LaAlO3 [Imma], +1% uniaxial strain along [001]; MACE-MPA-0+D3(BJ) (machine-learned potential); volume: 11.0 Å³ per atom [measured: unstrained LaAlO3 (Pm-3m): volume = 11.11 Å³/atom (diffraction)]
LaScAl2O6 [Fm-3m, #225]; PET-OMat-S (machine-learned potential); volume: 10.4 Å³ per atom